{"compound": "CsTlCl3", "space_group": "Fm-3m", "method": "LDA", "directionally averaged hole effective mass (harmonic mean) [m0]": 0.582}
{"compound": "WO3", "space_group": "P-421m", "method": "r2SCAN+rVV10", "volume per atom [Å3/atom]": 13.9, "experimental value": "WO3 (P21/c): volume 13.22 Å³/atom (diffraction)"}
{"compound": "BiSb5Te6", "space_group": "P3m1", "method": "optB88-vdW", "remark": "doubtful: it includes the strain energy of another functional's geometry", "ΔEf [eV/atom]": -0.10}
{"compound": "stishovite (SiO2)", "method": "HSE06@PBE", "theoretical minimum vertical band gap [eV]": 7.980, "experimental value": "optical gap 8.75 eV (single crystal, 290 K, optical absorption threshold)"}
{"compound": "HgZn7Te8", "space_group": "Pm", "method": "r2SCAN", "conduction-band effective mass [m0]": 0.10}
{"compound": "rhombohedral double perovskite Ba2LaIrO6", "method": "HSEsol", "net magnetization [Bohr magnetons per atom]": 0.20}
{"compound": "Cs2PbSnCl6", "space_group": "P4/m", "method": "PBEsol", "ΔEf [eV/atom]": -1.53}
{"compound": "TiVO4", "space_group": "P21/m", "system": "biaxial ε∥ = -4.5%, (100) plane", "method": "PBE+U", "maximum local spin moment [μ_B]": 1.005}
{"compound": "GeSnSe4", "system": "sheet", "method": "HSE06", "remark": "doubtful: the step to a band edge, which was taken from another method's bands, may not hold here", "ionization potential (IP) [eV]": 6.20}
{"compound": "In2GaAlO6", "space_group": "Cm", "system": "uniaxial [100] strain of +1.2%", "method": "PBE", "longest In bond length in the first coordination shell [angstrom]": 2.309, "mean transverse strain ε_trans [%]": -0.384}
{"compound": "Ba3HfTi2O9", "space_group": "Cmmm", "method": "revTPSS", "conduction-band effective mass [m0]": 0.66}
{"compound": "HfTaNb2N4", "space_group": "C2/m", "system": "uniaxial [100] strain of +2%", "method": "r2SCAN", "DOS near EF (about ±0.2 eV) [states/eV per atom]": 0.301}
{"compound": "KNaAl2Te4", "space_group": "I422", "system": "uniaxial [001] strain of +1.5%", "method": "PBEsol", "volume per atom [Å3/atom]": 29.9}
{"compound": "CoAuIn3", "space_group": "P3m1", "method": "LDA", "DOS near EF (about ±0.2 eV) [states/eV per atom]": 0.321}
{"compound": "In3PAsSb", "space_group": "Imm2", "method": "r2SCAN", "remark": "doubtful: it includes the strain energy of another functional's geometry", "ΔEf [eV/atom]": -0.30}
{"compound": "Ba2CaWO6", "space_group": "I4/m", "system": "biaxial ε∥ = -1.5%, (110) plane", "method": "r2SCAN", "volume per atom [Å3/atom]": 14.6, "experimental value": "unstrained Ba2CaWO6 (I4/m): volume 14.76 Å³/atom (diffraction)"}
{"compound": "Al3NPAs", "space_group": "P3m1", "system": "-0.8% biaxial strain in the (0001) plane", "method": "PBEsol", "cell length a [angstrom]": 3.628, "unit-cell parameter c [angstrom]": 9.154, "volumetric mass density [g/cc]": 3.196, "nearest-neighbor distance averaged over all atoms [angstrom]": 2.143, "shortest bond length from P to its first coordination sphere [angstrom]": 2.288, "longest P bond length in the first coordination shell [angstrom]": 2.352}
{"compound": "K3TaO8", "space_group": "I-42m", "system": "(001) plane strained biaxially by +1.5%, remaining dimensions unchanged", "method": "PBEsol", "conduction-band effective mass [m0]": 1.42}
{"compound": "SnCdSSe", "system": "2D form, under an in-plane biaxial strain of -1.6%", "method": "PBEsol", "ionization potential (IP) [eV]": 4.03}
{"compound": "chalcopyrite CuInS2", "method": "PBEsol", "volumetric mass density [g/cc]": 4.843, "nearest-neighbor distance averaged over all atoms [angstrom]": 2.335, "cell length a [angstrom]": 5.485, "unit-cell parameter c [angstrom]": 11.05, "mean In-site bond distance (CN = 4) [angstrom]": 2.487, "experimental value": "density 4.73 g/cm³ (tetragonal), a = 5.52, c = 11.06 Å (chalcopyrite)"}
{"compound": "Li5F3Cl2", "space_group": "R-3m", "system": "under 3 GPa pressure", "method": "r2SCAN", "directionally averaged hole effective mass (harmonic mean) [m0]": 0.840}
{"compound": "Si2CGe", "space_group": "P3m1", "method": "PBE", "DOS near EF (about ±0.4 eV) [states/eV per atom]": 0.189}
{"compound": "Li2AlPTe", "space_group": "P4/mmm", "method": "PBEsol", "volume per atom [Å3/atom]": 19.1}
{"compound": "Zr4Si3Ge", "space_group": "P2/m", "system": "fixed Ti4Si3Ge cell", "method": "PBEsol", "DOS near EF (about ±0.2 eV) [states/eV per atom]": 0.335}